Computed values

compound & symmetry & system & functional & volume per atom [A^3/atom] & measured \\
\hline
Cs$_2$K$_2$ZrSe$_4$ & C222, #21 & - & SevenNet-0+D3(BJ) (machine-learned potential) & 46 & - \\
C$_7$H$_9$NO$_6$S & P$\bar{1}$, #2 & external pressure of 1 GPa & rVV10 & 9 & C7H9NO6S (P-1) at ambient pressure: volume = 9.66 Å³/atom (293 K, diffraction) \\
Ta3Ru & P4/mmm & +1.5% biaxial strain in the (001) plane & r²SCAN & 17 & - \\
CdScBi & P4/nmm, #129 & - & LDA & 24 & - \\